DFT results

Ge2Si (space group Pmn21, #31)
functional: GFN1-xTB (tight binding)
calculated Eg: 0.27 eV

CaF2 (space group P42/mnm, #136)
functional: r²SCAN
calculated Eg: 7.65 eV
observed: CaF2 (Fm-3m): band gap = 11.92 eV

PtSnS2Se2, ultrathin sheet
functional: r²SCAN
calculated Eg: 1.47 eV

ordered Cd0.5Zn0.5SnO3 (space group R3, #146)
functional: GGA-PBE
calculated Eg: 1.12 eV

zinc blende AlN
functional: GW (G₀W₀@PBE)
calculated Eg: 4.71 eV
observed: band gap = 5.34 eV (zinc blende, indirect)

ordered Hf0.5Zr0.5Se2, ultrathin sheet, -1.2% in-plane uniaxial strain perpendicular to the shortest lattice vector
functional: HSEsol
calculated Eg: 0.86 eV

TiSiO4 (space group I-4, #82), using the GeSiO4 cell parameters
functional: r²SCAN
calculated Eg: 4.84 eV

GeSi7C8 (space group P3m1)
functional: HSE06@PBE
calculated Eg: 2.89 eV

Zr2MgO5 (space group Cmcm, #63), (001)-plane biaxial strain: +1.5%
functional: HSE06@PBE
calculated Eg: 6.30 eV

ordered CoGa0.5Al0.5 (space group P4/mmm, #123), +2% axial strain in the [110] direction
functional: DFT-LDA
calculated Eg: 0.00 eV

TaAgCs2S4 (space group Fddd, #70), +3% [001] uniaxial strain, lateral dimensions fixed
functional: GGA-PBE
calculated Eg: 2.59 eV

Al3NPSb (space group P3m1), +3% uniaxial strain along [11-20], other dimensions held
functional: GGA-PBEsol
calculated Eg: 0.00 eV

GaInNSb (space group R3m, #160), -1.6% axial strain in the [0001] direction
functional: r²SCAN
calculated Eg: 0.00 eV

MgTi4O8 (space group R-3m), +1.6% biaxial strain in the (0001) plane
functional: GFN1-xTB (tight binding)
calculated Eg: 0.00 eV

PtGe (space group I-4m2)
functional: PBEsol+SOC
calculated Eg: 0.00 eV
observed: PtGe (phase not stated): band gap = 0 eV (a metal, no gap)

tetragonal perovskite TiBaO3, -1% axial strain in the [001] direction
functional: GW (G₀W₀@PBEsol)
calculated Eg: 3.39 eV
observed: TiBaO3 (P4mm): band gap = 3.2 eV (undoped)

ordered In0.5Ga0.25Al0.25Sb0.25As0.75 (space group Pmm2, #25), -2% axial strain in the [010] direction
functional: vdW-DF-cx
calculated Eg: 0.15 eV

ordered Sc0.5In0.5N (space group P4/mmm, #123)
functional: WC
calculated Eg: 0.45 eV

ordered Hf0.25Zr0.25Ti0.5O2 (space group C222, #21)
functional: r²SCAN
calculated Eg: 2.65 eV

W2Hf2BaS6 (space group P4/mmm, #123)
functional: GGA-PBEsol
calculated Eg: 0.00 eV

ordered Mg0.5Zn0.5O (space group P4mm, #99), +1.5% axial strain in the [001] direction
functional: HSE06@PBE
calculated Eg: 3.67 eV
observed: Mg0.5Zn0.5O (alloy): band gap = 4.5 eV (film, metastable solid solution)

ordered GaAs0.5Sb0.5 (space group Pmm2, #25)
functional: HSEsol
calculated Eg: 0.64 eV
observed: GaAs0.5Sb0.5 (alloy, F-43m): band gap = 0.81 eV

MgZn2Se3 (space group Imm2), +4.5% uniaxial strain along [001], other dimensions held
functional: WC
calculated Eg: 1.45 eV

NbTiN2 (space group C2/m, #12), +0.75% axial strain in the [010] direction
functional: AM05
calculated Eg: 0.00 eV

Al3PAs2 (space group P3m1, #156), -3% axial strain in the [11-20] direction
functional: PBE0
calculated Eg: 2.48 eV

In2PI (space group P-6m2), at 1 GPa
functional: rev-vdW-DF2
calculated Eg: 0.26 eV

SnPbO2 (space group Cmc21, #36), under an applied pressure of 4.5 GPa
functional: r2SCAN+rVV10
calculated Eg: 1.59 eV

TiCsBr3 (space group P63/mmc, #194), +2% axial strain in the [1-100] direction
functional: revPBE
calculated Eg: 0.00 eV

ZrBaO3 (space group Cmcm, #63), using the SrZrO3 cell parameters
functional: vdW-DF-cx
calculated Eg: 3.34 eV
observed: unstrained ZrBaO3 (cubic perovskite, Pm-3m): band gap = 5.3 eV

tetragonal YOCl (space group P4/nmm)
functional: HSE
calculated Eg: 6.53 eV

InTe (space group P63/mmc, #194)
functional: GW (G₀W₀@PBE)
remark: doubtful: the step to a band edge, which was taken from another method's bands, may not hold here
calculated Eg: 0.67 eV
observed: InTe (P63/mmc): band gap = 2.1 eV (film, 1 layer, scanning tunnelling spectroscopy)

PdCs2F6 (space group Fm-3m, #225), using the Rb2PdF6 cell parameters
functional: DFT-LDA
calculated Eg: 1.98 eV